DFT (LDA) gives ilmenite-type O3TiZn (+1% strain applied along the [0001] axis) a computed direct gap E_g,dir of 3.054 eV. Experiment gives unstrained O3TiZn (R-3) a band gap of 3.1 eV. TPSS gives O4SiZn2-II (-1% strain applied along the [001] axis) a computed direct gap E_g,dir of 3.010 eV. In the lab, unstrained O4SiZn2 (willemite, R-3) shows a band gap of 5.4 eV. GW (G0W0@HSE06) predicts that Br2ClCs2Hg2I3 in No. 6 (-0.8% strain applied along the [001] axis) has a computed direct gap E_g,dir of 4.372 eV. DFT (PBEsol) gives Ca4O5S3Sn2 in No. 6 (biaxial ε_∥ = -1%, (001) plane) a computed direct gap E_g,dir of 0.787 eV. DFT (r2SCAN) gives C4H9N5 in No. 15 (biaxial ε_∥ = -1%, (001) plane) a computed direct gap E_g,dir of 5.668 eV. DFT (LDA) gives CaO3Zn2 in No. 156 (under 6 GPa pressure) a computed direct gap E_g,dir of 1.280 eV. DD-RSH-CAM predicts that Ba2ZnF6 in I4/mmm has a computed direct gap E_g,dir of 11.40 eV. PBE0-1/3 predicts that wurtzite BP in P63mc has a computed direct gap E_g,dir of 4.908 eV. Experiment gives BP (F-43m) a smallest direct gap of 4.25 eV (film, photo- and electroreflectance).